Benchmark for KMnCl3·2H2O (P-1)

### Density
| source | value | notes |
|---|---|---|
| r2SCAN+U | 2.23 g/cm³ | calculated |
| lab | 2.22 g/cm³ | X-ray density |

### Volume
| source | value | notes |
|---|---|---|
| r2SCAN+U | 15.98 Å³/atom | calculated |
| lab | 16.09 Å³/atom | diffraction |